Calculated properties

HSE06 gives In incorporated on the Mg sublattice (InMg) (site 2 of 2) in Mg3ZnO4 (magnesium zinc oxide) [#15] (1 in 12) a theoretical largest spacing between adjacent energy levels near the Fermi level of 3.897 eV and a theoretical energy gap between occupied and unoccupied states of 0.000 eV.
HSE12 predicts that a neutral O monovacancy (VO) in a sheet of scandium oxybromide (ScOBr) (24-atom cell) (remark: doubtful) has a theoretical largest spacing between adjacent energy levels near the Fermi level of 2.488 eV.
In the lab, undoped ZnGeP2 (I-42d) shows a band gap of 2.0 eV (single crystal, absorption edge and electroreflectance). vdW-DF-C09 gives Br incorporated on the P sublattice (BrP) in chalcopyrite zinc germanium phosphide [#122] (1 in 16) a theoretical largest spacing between adjacent energy levels near the Fermi level of 0.264 eV and a theoretical energy gap between occupied and unoccupied states of 0.228 eV.
DD-RSH-CAM gives Au incorporated on the Y sublattice (AuY) in Y2C3N6 [#2] (1 in 6) a theoretical largest spacing between adjacent energy levels near the Fermi level of 2.151 eV and a theoretical energy gap between occupied and unoccupied states of 1.928 eV.
r²SCAN+D3(BJ)-ATM predicts that Se incorporated on the O sublattice (SeO) (site 2 of 4) in CaTe3O8 [#15] (1 in 16) has a theoretical largest spacing between adjacent energy levels near the Fermi level of 1.944 eV and a theoretical energy gap between occupied and unoccupied states of 1.944 eV.
Experimentally, CdZn4S5 (alloy, F-43m) has a band gap of 3.25 eV (film, 190 nm, optical absorption). DD-RSH-CAM predicts that a neutral S monovacancy (VS) (site 2 of 5) in CdZn4S5 (cadmium zinc sulfide) [#8] (30-atom cell) has a theoretical largest spacing between adjacent energy levels near the Fermi level of 3.146 eV and a theoretical energy gap between occupied and unoccupied states of 3.146 eV.
PBEsol+D3(BJ) gives AuInTe2 (gold indium telluride) [#4] a theoretical largest spacing between adjacent energy levels near the Fermi level of 0.310 eV and a theoretical energy gap between occupied and unoccupied states of 0.310 eV.
As measured, undoped Cu2ZnSiSe4 (wurtz-stannite, Pmn21) has a band gap of 2.15 eV (indirect, E perpendicular to c, extrapolated to 0 K). GGA-PBEsol predicts that Bi substituting for Si in Cu2ZnSiSe4 [Pmn21] (1 in 4) has a theoretical largest spacing between adjacent energy levels near the Fermi level of 0.647 eV and a theoretical energy gap between occupied and unoccupied states of 0.000 eV.